compound; space group; case; theory; remark; calculated band gap [eV]; observed
C3 Hf3 N1 V1; R3m; -; GGA-PBEsol; -; 0.0; -
La2 Mo1 O6; I-42m; -; r2SCANh; -; 4.7; band gap 3.65 eV (powder, absorption edge from reflection spectrum)
Al11 Ti5; P4mm; uniaxial strain ∥ [110]: +2.4%; r²SCAN; -; 0.0; -
S8 Sr6 Ta1; Fm-3m; -; SOGGA; -; 0.0; -
Al2 As3 In4 Sb3; P-4m2; -1.2% (001) biaxial strain; M08-HX; -; 2.8; -
Hf1 S3 Se1 Ti1; Pm; -; HSE12; -; 1.0; -
Al1 Cu2 Ga1 Se2 Te2; C2; -; mBEEF; -; 0.9; -
Ni3 Pb4 Pt2; P3m1; at 6 GPa; HSE; -; 0.0; -
Cu2C2N2SeS; Pm; -; SCAN0; -; 4.0; -
BaCaSnBiO6; F-43m; at 12 GPa; HSE; -; 0.0; -
Mn1 Pd5; Amm2; uniaxial strain ∥ [100]: +1.5%; HSE; -; 0.0; -
nickel monoxide (NiO); R-3m; uniaxial strain ∥ [1-100]: +1.5%; HSE; doubtful: the k-points may have missed a band edge, or a crossing of bands; 4.7; unstrained NiO (R-3m): band gap 4.0 eV (powder, O K-edge x-ray emission and absorption)
Cs1 Ge1 I6 Sb1; P312; -; DD-PBE0; -; 3.5; -
Mg1 O2 Zn1; I-42d; +0.75% (001) biaxial strain; HSE; -; 3.7; Mg1 O2 Zn1 (alloy, P63mc): band gap 4.5 eV (film)
Fe2 Pb3 Rh8 Sn1 Zn2; I4/mmm; uniaxial strain ∥ [001]: +0.8%; r²SCAN; -; 0.0; -
C6H14N4O4S2; P-1; at 0.5 GPa; rMS-RPBEl; -; 2.7; -